Simulation summary

Crystal  Symmetry  Case  experimental value  Method  Remark  Result
CoSnO2  P63/mmc  -  -  DFT-r2SCAN  -  E_form -1.05 eV/atom
InB3As4  Cm  -  -  DFT-r2SCAN  -  softest optical mode frequency at q = 0 (negative if unstable) 49.40 1/cm
TaPt  P4/nmm, no. 129  -3% biaxial strain in the (100) plane  -  DFT-PBEsol  -  volume per atom 16.1 A^3/atom
Ge5Sn  Imm2, no. 44  -  -  rev-vdW-DF2  -  volume per atom 26.2 A^3/atom
Ba2LaAsO6  Fm-3m, no. 225  -  -  G0W0+BSE  doubtful  exciton binding energy (lowest direct state) 0.550 eV; index of refraction n at a wavelength of 589 nm accounting for electron-hole attraction 2.057
B2NP  Pmc21, no. 26  -2.4% biaxial strain in the (100) plane  -  DD-r2SCANH  -  calculated smallest valence-to-conduction band gap at the same k-point 1.533 eV
BaO  P63mc  -  -  r2SCAN+rVV10+SOC  -  volume per atom 23.9 A^3/atom
Ir2Cd3  P-3m1, no. 164  -  -  DFT-HSE06  -  calculated energy gap 0.00 eV
Zr2WGe2Si4  C222, no. 21  -  -  DFT (LDA)  -  density of states N(E) averaged over approximately E_F ± 0.2 eV 0.245 states/eV per atom
ordered Sn0.9Si0.1  R3m, no. 160  +3% biaxial strain in the (0001) plane, other dimensions held  -  r2SCAN+SOC  -  density of states N(E) averaged over approximately E_F ± 0.2 eV 0.052 states/eV per atom
hafnium monosulfide  I41md, no. 109  -  -  DFT-PBEsol  -  density 10.51 g/cm³; average nearest-neighbor distance 2.574 Å; lattice parameter a 3.367 Å; c-axis lattice parameter 11.73 Å; average distance from the Hf site to its 6 nearest neighbors 2.576 Å
HfZr2TiO8  P-42m  +0.5% biaxial strain in the (100) plane  -  DFT-PBEsol  -  total energy per atom referenced to zero strain 0.722 meV/atom; mean in-plane normal stress in the tension-positive convention 2.142 GPa
NiPt5Cu4Ga2  C2/m  -  -  DFT-PBEsol  -  softest optical mode frequency at q = 0 (negative if unstable) 35.86 1/cm
copper(I) selenide  Pn-3m, no. 224  -  -  DFT-PBEsol  -  highest Γ-point phonon frequency of the simulation cell 345.5 1/cm
Na2GeSeTe  P21/m, no. 11  -  -  DFT-r2SCAN  -  density 3.695 g/cm³; average nearest-neighbor distance 2.696 Å; lattice parameter a 8.216 Å; lattice constant b 4.119 Å; c-axis lattice parameter 8.828 Å; angle between the a and c axes of the conventional cell 101.9 °
MoRh2  Cmcm, no. 63  -  -  SevenNet-l3i5 (machine-learned potential)  -  shear modulus (VRH average) 69.08 GPa; Hill Young's modulus E_H 190.0 GPa; isotropic Poisson ratio (VRH) 0.375; speed of sound (longitudinal, polycrystalline) 5.546 km/s; transverse acoustic velocity v_T in polycrystalline form 2.478 km/s; Debye temperature from elastic constants 338.6 K
CrMnCoSi  F-43m, no. 216  -  -  DFT-r2SCAN  doubtful: the run may have ended in a false, metastable or unconverged electronic or spin state  density of states N(E) averaged over approximately E_F ± 0.2 eV 0.323 states/eV per atom; mean magnitude of the group velocity on the Fermi surface 4.500 10⁵ m/s; spin polarization near the Fermi level 94.35 %; shear modulus (VRH average) 38.58 GPa; Hill Young's modulus E_H 108.3 GPa; C11 198.5 GPa
TaMo2SiC4  P3m1, no. 156  -  -  BLYP  -  calculated energy gap 0.00 eV
Ti4AsSiN2  P-6m2, no. 187  -  -  DFT-PBEsol  -  softest optical mode frequency at q = 0 (negative if unstable) 132.5 1/cm; e-ph resistivity at 300 K (I ∥ ab) 19.19 micro-ohm cm; phonon resistivity ρ_ph parallel to c at T = 300 K 49.21 micro-ohm cm; EPC constant λ 0.328; electron mean free path λ (300 K) 6.393 nm
Pb2HgSeTe2  Imm2  -  -  DFT-PBEsol  -  E_form -0.27 eV/atom
CdZnSn2As4  I-4  at 4.5 GPa  -  DFT-HSE06  -  calculated smallest valence-to-conduction band gap at the same k-point 0.767 eV
CdSnF6  P312, no. 149  -  CdSnF6 (R-3): volume 15.06 Å³/atom (diffraction)  PBEsol+D3(BJ)  -  volume per atom 14.2 A^3/atom
CoNiCu  Imm2, no. 44  -  -  PBEsol+DMFT  -  long-time d-shell moment in the paramagnet (maximum over sites) 1.253 Bohr magnetons; highest instantaneous on-site magnetic moment of the d electrons 1.719 Bohr magnetons; ratio of the quasiparticle effective mass to the band mass 2.987
Y2Se3  C2/m  -  -  vdW-DF-cx  -  harmonic mean of the directional hole effective masses 0.502 m_0
VCu2  P6/mmm, no. 191  -  -  v2-sregTM  -  density of states N(E) averaged over approximately E_F ± 0.2 eV 0.390 states/eV per atom; mean magnitude of the group velocity on the Fermi surface 3.714 10⁵ m/s
B2 RuAl  Pm-3m  +1% biaxial strain in the (110) plane  -  DFT-r2SCAN  -  EPC constant λ 0.391; electron mean free path λ (300 K) 8.495 nm
HgInBr  F-43m, no. 216  -  -  SevenNet-l3i5 (machine-learned potential)  -  volume per atom 39.8 A^3/atom
Sb4O2S2TeSe  Cm  -  -  HSE06+D3(BJ)  -  calculated energy gap 0.97 eV
Cd3Zn3SeTe5  P3m1, no. 156  -  -  DFT-HSE06  -  volume per atom 31.1 A^3/atom
Li2OsCl6  R-3, no. 148  -  -  r2SCAN+rVV10  doubtful: it includes the strain energy of another functional's geometry  E_form -1.30 eV/atom
RbLiTlSb  R3m, no. 160  -  -  PET-OMat-S (machine-learned potential)  -  volume per atom 35.7 A^3/atom
Rb2AgAlI6  Fm-3m  -  -  PBEsol+D3(BJ)  -  softest optical mode frequency at q = 0 (negative if unstable) -41.39 1/cm